Simulation summary

formula, symmetry, system, functional, remark, result, expt.
rhombohedral CrCsSe₂, R3̄m, -, PBEsol+DMFT, -, calculated energy band gap 1.37 eV, -
Hf2Zr3C2N3, I4/mmm, "(001) surface, 11.4 Å film", r2SCAN, -, work function 1.96 eV, -
double perovskite BiNaCs₂F₆, -, "neutral vacancy on the Cs sublattice, supercell size: 30 atoms", LDA, -, total spin moment per cell 1 μ_B; largest on-site spin moment 0.086 μ_B, -
orthorhombic Ga₃CuLa, Fmm2, -, r2SCAN, -, DOS near EF (about ±0.4 eV) 0.309 states/eV per atom; VRH shear modulus G 50.65 GPa; E_VRH 127.0 GPa; Poisson's ratio (Voigt–Reuss–Hill average) 0.254; polycrystalline P-wave velocity 4.629 km/s; polycrystalline transverse sound velocity 2.657 km/s, -
TaTi2O6, P42/mnm, -, SevenNet-l3i5 (machine-learned potential), -, atomic volume 11.2 Å3/atom, -
monoclinic AlIn₆P₃As₄, Cm, "As-site Si (site 4 of 4), 1 out of 12", AM05, -, DOS near EF (about ±0.4 eV) 0.431 states/eV per atom, -
Ca2CdO3, P-3m1, "(10-10) surface, 11.7 Å film", LDA, -, electron affinity (EA) 2.85 eV, -
In2Al3P4Sb, Cm, -, HSE06, -, shortest nearest-neighbor distance 2.369 angstrom, -
hexagonal ordered Zr₀.₅Ti₀.₅As, P6₃mc, -, HSE06, doubtful: it includes the strain energy of another functional's geometry, E_form -1.19 eV/atom, -
HfSTe, P3m1, "sheet, 1 layer", HSE06+D3(BJ), doubtful, electron affinity (EA) 4.44 eV, -
monoclinic Au₂Rb₄O, C2/m, -, SevenNet-l3i5 (machine-learned potential), -, lowest Γ-point phonon frequency excluding acoustic modes (imaginary reported as negative) 34.09 1/cm, -
orthorhombic InAlSc₄N₆, Cmmm, -, PBEsol, -, VRH shear modulus G 147.6 GPa; E_VRH 358.4 GPa; largest normal-mode wavenumber at the simulation cell's Brillouin-zone center 616.5 1/cm; Poisson's ratio (Voigt–Reuss–Hill average) 0.214; polycrystalline P-wave velocity 8.919 km/s; polycrystalline transverse sound velocity 5.378 km/s, -
rhombohedral BiY₄Mg₃, R3̄m, "(112̄0) facet, film thickness 10.6 Å", BEEF-vdW, -, work function 3.77 eV, -
tetragonal dicobalt boride (Co₂B), I4/mcm, -, MS2, -, DOS near EF (about ±0.4 eV) 0.569 states/eV per atom; spin polarization around the Fermi energy -38.50 %; largest on-site spin moment 1.332 μ_B, "ordered moment = 0.81 μB (single crystal, for Co, magnetometry)"
monoclinic gold (Au), C2/m, "(110) facet, film thickness 9.9 Å", HISS+SOC, -, work function 5.38 eV, "Au (fcc, Fm-3m): work function = 5.37 eV ((110) face)"
monoclinic SnGe₄C, Cm, -, r2SCAN, -, lattice parameter along the a axis 12.82 angstrom; lattice parameter b 3.823 angstrom; c 5.490 angstrom; ρ 5.730 g/cm3; mean nearest-neighbor separation 2.207 angstrom; β angle of the conventional unit cell 114.8 degrees, -
hexagonal Cu₇Ni₂, P6̄2m, -, PBEsol, -, DOS near EF (about ±0.4 eV) 0.677 states/eV per atom; VRH shear modulus G 48.97 GPa; E_VRH 134.6 GPa; C11 283.3 GPa; C12 143.2 GPa; C13 111.9 GPa, -
Y3PdAl3Si2, P-62m, -, mBEEF, -, DOS near EF (about ±0.2 eV) 0.381 states/eV per atom, -
rhombohedral AgPtRu₂, R3m, "(112̄0) facet, film thickness 5.4 Å", HSE06, -, calculated energy band gap 0.00 eV, -
orthorhombic barium chromate(VI) (BaCrO₄), Cmcm, "(100) facet, film thickness 7.7 Å", r²SCAN+rVV10, doubtful: it includes the strain energy of another functional's geometry, surface energy 0.33 J/m^2, -
tetragonal Al₃Ga₂N₄P, I4̄m2, "N-site As (next to 4 Al), dopant: As, 25%", HSE06, -, calculated energy gap between occupied and unoccupied states 0.000 eV, -
monoclinic Ga₃In₃PSb₅, Pm, "Sb-site Si (site 3 of 5), dopant: Si, 20%", LDA, -, calculated energy gap between occupied and unoccupied states 0.000 eV, -
monoclinic CoZrScSi₂, C2/m, -, PBEsol, -, DOS near EF (about ±0.2 eV) 0.553 states/eV per atom; VRH shear modulus G 98.48 GPa; E_VRH 242.7 GPa; Poisson's ratio (Voigt–Reuss–Hill average) 0.232; polycrystalline P-wave velocity 7.246 km/s; polycrystalline transverse sound velocity 4.280 km/s, -
monoclinic Be₂MgS₃, Cc, "(010) facet, film thickness 10.9 Å", GW (G0W0 from PBEsol), -, calculated minimum vertical band gap 5.049 eV, -